crystal  space group  system  functional  calculated VBM–CBM gap [eV]  expt.
In2AlSb3  P3m1  -  DFT (PBEsol)  0.36  -
Ti₂AgAl  P4/mmm  -  DFT (PBE)  0.00  -
PbSn₂C₃  P3m1  [0001] axis strained uniaxially by -2%  r2SCAN meta-GGA  0.29  -
ordered Zr₀.₂Ti₀.₈N  R-3m  under biaxial strain of -0.8% in the (0001) plane  DFT-LDA  0.00  -
TiW4  Fmmm  +1.6% biaxial strain in the (001) plane, other dimensions held  DFT (PBE)  0.00  -
fluorite-type SrCl2  Fm-3m  -  GW (G0W0 from PBE)  7.73  band gap = 7.5 eV
rhombohedral Ba₂BiTaO₆  -  -  HSE06@PBE  3.77  Ba2BiTaO6 (R-3): band gap = 3.2 eV (film, 40 nm, optical absorption)
ZrCl  -  2D sheet, -0.8% equibiaxial in-plane strain  r2SCAN meta-GGA  0.00  -
MgCr2Se4  Fd-3m  at 5 GPa  HSE06 hybrid DFT  1.54  -
Sr₂SnTiO₆  Pmm2  -  DFT (PBEsol)  2.11  -
zinc-blende AlAs  -  pressurized to 2 GPa  GW (G0W0 from PBE)  2.02  AlAs (F-43m) at ambient pressure: band gap = 2.23 eV
Mn₃InC  Pm-3m  magnetic ordering: ferromagnetic  PW91  0.00  -
RbLaZr₂O₆  Amm2  -  HSE06@PBE  5.16  -
YLuTa₂O₈  C2  -  WC  4.03  -
HfC  P6₃mc  -  HSE06@PBE  1.52  -
wurtzite SiGe  P63mc  -  HSE06 hybrid DFT  1.02  Si0.5Ge0.5 (alloy, amorphous): optical gap = 1.45 eV (film, hydrogenated a-Si,Ge:H, about 50 at.% Ge, glow discharge, Tauc plot)